First-principles data

With DFT-r2SCAN, we obtain for rhombohedral Tl6WO12 (space group #148) a bulk elastic modulus of 140 GPa.
With r²SCAN+rVV10, we obtain for a Cl(i) center in monoclinic HgSn3SbP (space group #11) (remark: with one Hg atom pushed out of its site, with the framework broken) a single-atom chlorine binding energy in the host of 1.12 eV.
Calculations on a B(i) center in orthorhombic beryllium silicon nitride (space group #33) with DFT-r2SCAN (remark: with the framework broken) yield a single-atom boron binding energy in the host of -7.36 eV.
Calculations on the (010) surface of Ca3Pd4Si4 (space group Immm) with DFT-r2SCAN yield a surface energy σ of 1.18 J/m².
Calculations on monoclinic Hf8GeTe7Se32 (space group #12) with DFT (LDA) yield a shear modulus G of 22 GPa and an E of 55 GPa.
With r²SCAN+rVV10, we obtain for NbSeCl3 (space group P2/c) a mean atomic volume of 24.8 A^3/atom. When it is measured, the volume is 25.03 Å³/atom (293 K, diffraction).
With DFT-r2SCAN, we obtain for NaInS2 (space group Pna21) a clamped-ion permittivity ε_∞ computed with the r2SCAN functional of 4.12.
With r²SCAN+rVV10, we obtain for orthorhombic SrO3 (space group #41) a heat of formation of -1.57 eV per atom.